Simulation summary

* wurtzite InN (space group P63mc), +1.6% biaxial strain in the (0001) plane: DFT (LDA) V/N 15 Å^3/atom; vs measured: unstrained InN (P63mc): volume = 15.39 Å³/atom (diffraction)